elpasolite Cs2NaErCl6: theory against experiment

Lattice constant a
- calculated, PBEsol: 10.62 Å
- experiment: 10.704 Å (elpasolite (cubic K2NaAlF6 type), powder X-ray diffraction)
- experiment: 10.704 Å (X-ray powder diffraction)

Formation energy
- calculated, r²SCAN+rVV10: -2.543 eV/atom
- experiment: -2405 kJ/mol, or -2.493 eV/atom (formation enthalpy, ideal cryolite (elpasolite), cubic, single crystal, 298 K, solution calorimetry with thermochemical cycle)